Calculated properties

LaPtAs (space group P63/mmc), neutral B interstitial, 24-atom cell; OFR2; density of states within about 0.4 eV of the Fermi energy: 0.338 states/eV per atom
Hf$_{2}$ZrVN$_{4}$ (space group No. 160); PET-MAD-S 1.6 (machine-learned potential); mean atomic volume: 11 Å³ per atom
AlB2-type magnesium diboride (space group No. 191), F$_{\mathrm{B}}$ defect, on 1 of 48 sublattice sites; DFT (LDA); density of states within about 0.4 eV of the Fermi energy: 0.185 states/eV per atom
Fe$_{2}$Pt$_{5}$Ni$_{7}$ (space group No. 123); PBEsol+DMFT; largest lasting magnetic moment of any d shell in the paramagnetic regime: 2.559 μB; maximum equal-time d-shell moment: 2.779 μB
Ti$_{5}$NiGa$_{4}$(110) slab (space group No. 123), 7.8 Å slab; DFT-PBEsol; calculated band-gap energy: 0.0 eV
BiSbSe$_{2}$Te (space group No. 11), two-dimensional structure, 1L nanosheet; HISS+SOC; calculated band-gap energy: 1.0 eV [lab value: bulk BiSbSe2Te (alloy, R-3m): band gap 0.16 eV (300 K, onset of infrared transmittance)]
Ti$_{3}$NbN (space group No. 221); TM; density of states within about 0.4 eV of the Fermi energy: 0.669 states/eV per atom
Ag$_{3}$GaAl$_{2}$ (space group No. 59), H$_{\mathrm{i}}$[0] defect, 24-atom simulation cell; DFT (LDA); density of states within about 0.4 eV of the Fermi energy: 0.230 states/eV per atom
Sc$_{4}$Cu$_{2}$GaAl (space group No. 166), Si$_{\mathrm{Al}}$ defect, on 1 of 4 sublattice sites; DFT-HSE06; substitutional energy: -0.7 eV
Co$_{4}$Hf$_{2}$Si$_{3}$Ge (space group No. 38); SevenNet-l3i5 (machine-learned potential); mean atomic volume: 14 Å³ per atom
Y$_{4}$AlGa$_{3}$O$_{12}$ (space group No. 2); MACE-MPA-0+D3(BJ) (machine-learned potential); mean atomic volume: 11 Å³ per atom
YZrBi(100) slab (space group No. 129), 8.6 Å slab; N12; density of states within about 0.2 eV of the Fermi energy: 1.206 states/eV per atom
Ba$_{2}$IrO$_{4}$ (space group No. 123), S$_{\mathrm{O}}$ defect, on 1 of 16 sublattice sites; DFT-r2SCAN (remark: not the ground state); total magnetization of the cell: 12 μB; maximum local spin moment: 1.345 μB
WMoSe$_{2}$Te$_{2}$ (space group No. 164), tungsten-site vanadium, on 1 of 6 sublattice sites; rVV10; substitutional energy: -0.5 eV
La$_{2}$Ni$_{2}$Ga(100) slab (space group No. 65), 9.8 Å slab; r2SCAN+SOC; surface energy σ: 1.2 J/m2
HfCu$_{2}$(10$\bar{1}$1) slab (space group No. 191), 15.6 Å slab; r2SCAN+SOC; density of states within about 0.2 eV of the Fermi energy: 0.591 states/eV per atom
CoNi$_{6}$Cu (space group No. 123), Co$_{\mathrm{Ni}}$[0] defect (next to 4 Co and 8 Ni), 32-atom simulation cell; DFT-r2SCAN; density of states within about 0.4 eV of the Fermi energy: 0.971 states/eV per atom; spin polarisation near the Fermi level: -69.91 %; total magnetization of the cell: 24.62 μB; maximum local spin moment: 2.039 μB
BaGa$_{2}$B$_{2}$O$_{7}$ (space group No. 63), V$_{\mathrm{B}}$[0] defect, 24-atom simulation cell; r2SCAN+D3(BJ); total magnetization of the cell: 3 μB
MgLa$_{3}$Zn$_{4}$ (space group No. 166); DFT-r2SCAN; mean atomic volume: 25 Å³ per atom
Ta5Nb4Pd (space group P4/mmm), (101) surface, 12.8 Å film; optPBE-vdW; E$_{vac}$ − E$_{F}$: 3.8 eV
BaSrCu$_{6}$O$_{8}$ (space group No. 71); DFT-PBEsol (remark: doubtful); polycrystalline shear wave velocity: 2.595 km s⁻¹; Debye temperature derived from elastic moduli: 359.7 K
ZrSnS$_{2}$Se$_{2}$ (space group No. 8), two-dimensional structure, 2 monolayers; rev-vdW-DF2; density of states within about 0.2 eV of the Fermi energy: 0.183 states/eV per atom
BaSrPdGa(11$\bar{2}$0) slab (space group No. 160), 4.4 Å slab; DFT-r2SCAN; surface energy σ: 0.5 J/m2
Sc$_{3}$SiTe$_{2}$(010) slab (space group No. 12), 6.0 Å slab; DFT-PBEsol; E$_{vac}$ − E$_{F}$: 3.8 eV
LaY$_{2}$Pd$_{9}$ (space group No. 123), Pd$_{\mathrm{i}}$[0] defect, 24-atom simulation cell; HISS; density of states within about 0.4 eV of the Fermi energy: 0.199 states/eV per atom
Sr$_{3}$MgAg$_{8}$ (space group No. 8), Mg$_{\mathrm{Sr}}$[0] defect (next to 12 Ag, 3 Mg and 1 Sr), 36-atom simulation cell; DFT-r2SCAN; density of states within about 0.4 eV of the Fermi energy: 0.449 states/eV per atom
CaYIn$_{6}$ (space group No. 123); DFT-PBEsol; density of states within about 0.4 eV of the Fermi energy: 0.462 states/eV per atom
Pb$_{4}$Se$_{3}$Te (space group No. 65), Pb$_{\mathrm{i}}$[0] defect, 32-atom cell, chemical potentials of the pure elements; DFT-PBEsol; ΔE$_{f}$: 2.5 eV
D024 ZrPd$_{3}$ (space group No. 194); OFR2; calculated band-gap energy: 0.0 eV
Ba$_{2}$Sr$_{2}$Cu (space group No. 123), V$_{\mathrm{Ba}}$[0] defect (12-fold site), 30-atom cell, chemical potentials of the pure elements; PET-OMAD-S (machine-learned potential); ΔE$_{f}$: 0.6 eV
CeCoSb$_{2}$ (space group No. 129); TASK (remark: doubtful); net spin moment: 0.2 μB per atom
Cs$_{2}$SnHg$_{2}$Te$_{4}$(010) slab (space group No. 12), 7.0 Å slab; sX-LDA; ionisation energy: 4.1 eV